DFT results

With PET-OMat-S (machine-learned potential), we obtain for VWN2 in Pmm2 a shear modulus (Hill average) of 202.1 GPa, a Young's modulus (Hill average) of 509.6 GPa, a Poisson's ratio (Hill average) of 0.261, a longitudinal speed of sound in a polycrystal of 7.388 km/s, a transverse speed of sound in a polycrystal of 4.203 km/s and an elastic Debye temperature of 655.9 K.
With MACE-MPA-0 (machine-learned potential), we obtain for Sr2SnNbO6 in #123 a shear modulus (Hill average) of 70.49 GPa, a Young's modulus (Hill average) of 179.2 GPa, an elastic constant C11 of 260.8 GPa, an elastic constant C12 of 61.10 GPa, an elastic constant C13 of 66.99 GPa and an elastic constant C33 of 262.2 GPa.
With SevenNet-0 (machine-learned potential), we obtain for Zr3NbO8 in #166 a shear modulus (Hill average) of 87.84 GPa, a Young's modulus (Hill average) of 232.3 GPa, an elastic constant C11 of 328.3 GPa, an elastic constant C12 of 142.6 GPa, an elastic constant C13 of 179.2 GPa and an elastic constant C33 of 299.7 GPa.
With PBE, we obtain for LaGaBi2O6 in #146 a shear modulus (Hill average) of 34.07 GPa, a Young's modulus (Hill average) of 90.93 GPa, an elastic constant C11 of 181.3 GPa, an elastic constant C12 of 113.5 GPa and an elastic constant C13 of 62.41 GPa.
Calculations on MgLa6In in #123 with PET-OMAD-S (machine-learned potential) yield a shear modulus (Hill average) of 12.97 GPa, a Young's modulus (Hill average) of 34.56 GPa, an elastic constant C11 of 49.62 GPa, an elastic constant C12 of 27.93 GPa, an elastic constant C13 of 25.91 GPa and an elastic constant C33 of 50.11 GPa.
With PBE, we obtain for BiSb7 in #160 a shear modulus (Hill average) of 20.32 GPa, a Young's modulus (Hill average) of 50.74 GPa, an elastic constant C11 of 82.97 GPa, an elastic constant C12 of 23.52 GPa, an elastic constant C13 of 21.01 GPa and an elastic constant C33 of 34.41 GPa.
With PET-OMat-S (machine-learned potential), we obtain for PbSnS2 in #166 a shear modulus (Hill average) of 26.52 GPa, a Young's modulus (Hill average) of 68.42 GPa, an elastic constant C11 of 87.76 GPa, an elastic constant C12 of 30.31 GPa, an elastic constant C13 of 44.27 GPa and an elastic constant C33 of 74.80 GPa.
With MACE-MPA-0 (machine-learned potential), we obtain for Sr2Pd2Mg in C2/c a shear modulus (Hill average) of 19.58 GPa, a Young's modulus (Hill average) of 50.37 GPa, a Poisson's ratio (Hill average) of 0.286, a longitudinal speed of sound in a polycrystal of 3.553 km/s, a transverse speed of sound in a polycrystal of 1.944 km/s and an elastic Debye temperature of 216.7 K.
With MACE-MPA-0 (machine-learned potential), we obtain for LaCrTeO6 in #162 a shear modulus (Hill average) of 25.72 GPa, a Young's modulus (Hill average) of 68.95 GPa, a highest zone-centre vibration of the computed cell of 597.4 cm⁻¹, an energy relative to the P-31c order of 255.2 meV/atom, a Poisson's ratio (Hill average) of 0.340 and a longitudinal speed of sound in a polycrystal of 4.483 km/s.
Calculations on cubic perovskite BaSnO3 with PET-OMAD-S (machine-learned potential) yield a shear modulus (Hill average) of 94.58 GPa, a Young's modulus (Hill average) of 233.3 GPa, an elastic constant C11 of 275.5 GPa, an elastic constant C12 of 80.80 GPa, an elastic constant C44 of 92.79 GPa and a Poisson's ratio (Hill average) of 0.233. In the lab, BaSnO3 (Pm-3m) shows a shear modulus of 99.9 GPa (polycrystal, 95% dense, ultrasonic pulse-echo), a Young's modulus of 244 GPa (ceramic, 298 K, 95% dense) and a Poisson's ratio of 0.221 (polycrystal, 95% dense, ultrasonic pulse-echo).
Calculations on CoMg2 in P-3m1 with PET-OMat-S (machine-learned potential) yield a shear modulus (Hill average) of 14.06 GPa, a Young's modulus (Hill average) of 38.88 GPa, an elastic constant C11 of 93.81 GPa, an elastic constant C12 of 50.85 GPa, an elastic constant C13 of 21.87 GPa and an elastic constant C33 of 120.4 GPa.
Calculations on CdO in #225 (lattice fixed to that of CaO) with PBEsol yield a shear modulus (Hill average) of 42.36 GPa, a Young's modulus (Hill average) of 113.5 GPa, an elastic constant C11 of 166.2 GPa, an elastic constant C12 of 94.15 GPa, an elastic constant C44 of 47.18 GPa and a Poisson's ratio (Hill average) of 0.340.
With SevenNet-0 (machine-learned potential), we obtain for Mg3Co5O8 in #6 (remark: not the ground state) a shear modulus (Hill average) of 28.62 GPa, a Young's modulus (Hill average) of 79.16 GPa, a Poisson's ratio (Hill average) of 0.383, a longitudinal speed of sound in a polycrystal of 6.002 km/s, a transverse speed of sound in a polycrystal of 2.614 km/s and an elastic Debye temperature of 381.0 K.
With PBE, we obtain for CsCl-type ScPt a shear modulus (Hill average) of 43.67 GPa, a Young's modulus (Hill average) of 118.3 GPa, an elastic constant C11 of 179.6 GPa, an elastic constant C12 of 113.8 GPa, an elastic constant C44 of 52.77 GPa and a Poisson's ratio (Hill average) of 0.355.
Calculations on CoNi3GeSi3 in #6 with MACE-MPA-0 (machine-learned potential) yield a shear modulus (Hill average) of 73.05 GPa, a Young's modulus (Hill average) of 190.4 GPa, a Poisson's ratio (Hill average) of 0.303, a longitudinal speed of sound in a polycrystal of 6.260 km/s, a transverse speed of sound in a polycrystal of 3.328 km/s and an elastic Debye temperature of 479.2 K.
With PET-OMAD-S (machine-learned potential), we obtain for Ti4VC5 in #166 a shear modulus (Hill average) of 159.4 GPa, a Young's modulus (Hill average) of 398.1 GPa, an elastic constant C11 of 470.5 GPa, an elastic constant C12 of 150.4 GPa, an elastic constant C13 of 172.9 GPa and an elastic constant C33 of 444.2 GPa.
Calculations on ordered GeSe0.375Te0.625 in #8 with PET-OMAD-S (machine-learned potential) yield a shear modulus (Hill average) of 25.91 GPa, a Young's modulus (Hill average) of 64.22 GPa, a Poisson's ratio (Hill average) of 0.239, a longitudinal speed of sound in a polycrystal of 3.509 km/s, a transverse speed of sound in a polycrystal of 2.055 km/s and an elastic Debye temperature of 233.2 K.
With PET-OMat-S (machine-learned potential), we obtain for ZrTiNbN3 in #107 a shear modulus (Hill average) of 111.9 GPa, a Young's modulus (Hill average) of 291.7 GPa, an elastic constant C11 of 438.7 GPa, an elastic constant C12 of 222.2 GPa, an elastic constant C13 of 124.5 GPa and an elastic constant C33 of 417.9 GPa.
With PBE, we obtain for KSbS2 in R-3m a shear modulus (Hill average) of 23.87 GPa, a Young's modulus (Hill average) of 59.63 GPa, an elastic constant C11 of 77.22 GPa, an elastic constant C12 of 20.39 GPa and an elastic constant C13 of 24.08 GPa.
With LDA, we obtain for GaBN2 in P-6m2 a shear modulus (Hill average) of 24.19 GPa, a Young's modulus (Hill average) of 67.22 GPa, an elastic constant C11 of 440.5 GPa, an elastic constant C12 of 351.2 GPa and an elastic constant C13 of 2.31 GPa.
Calculations on zinc-blende ZnTe with PW91 yield a shear modulus (Hill average) of 22.96 GPa, a Young's modulus (Hill average) of 58.73 GPa, an elastic constant C11 of 64.48 GPa, an elastic constant C12 of 34.26 GPa and an elastic constant C44 of 30.39 GPa. Experiment gives ZnTe (F-43m) a shear modulus of 23.5 GPa, a Young's modulus of 61.3 GPa (bulk sample, nanoindentation), a C11 of 71.3 GPa (cubic), a C12 of 40.7 GPa (cubic) and a C44 of 31.2 GPa (300 K).
Calculations on InGa2Sb2As in #44 with PET-MAD-S 1.6 (machine-learned potential) yield a shear modulus (Hill average) of 28.46 GPa, a Young's modulus (Hill average) of 71.86 GPa, a Poisson's ratio (Hill average) of 0.263, a Vickers hardness (empirical estimate) of 4.297 GPa, a longitudinal speed of sound in a polycrystal of 4.003 km/s and a transverse speed of sound in a polycrystal of 2.271 km/s.
With SevenNet-0 (machine-learned potential), we obtain for Li2VFeS4 in #12 a shear modulus (Hill average) of 21.48 GPa and a Young's modulus (Hill average) of 56.27 GPa.
Calculations on TaNbP2 in Pmma with SevenNet-l3i5 (machine-learned potential) yield a shear modulus (Hill average) of 39.80 GPa, a Young's modulus (Hill average) of 110.3 GPa, a Poisson's ratio (Hill average) of 0.385, a longitudinal speed of sound in a polycrystal of 4.965 km/s, a transverse speed of sound in a polycrystal of 2.144 km/s and an elastic Debye temperature of 285.6 K.